Compound, Space group, System, lab value, Method, Calculated VBM–CBM gap [eV]
PbZnY, P6_3/mmc, ε_biax = -0.75% in the (11-20) plane, -, HSE06, 0.00
La2Cr2CSi2, I4/mmm, -, -, HSE06, 0.00
GaNiPdTi, F-43m, -, -, PBEsol, 0.00
SnC (tin carbide), R3m, -, -, r2SCANh, 1.65
Co3NiSe4S4, C2/m, -, -, PBEsol+DMFT, 0.00
C14H8S2, P2_1/c, -, "optical gap = 3.25 eV (powder, absorption edge in diffuse reflectance)", HSE06+D3, 3.48
ordered Si0.5Ge0.25Sn0.25, Pmm2, ε_biax = +1.5% in the (001) plane, -, B3PW91, 1.05
PtMnLaGe2, I-4m2, -, -, r2SCAN+SOC, 0.00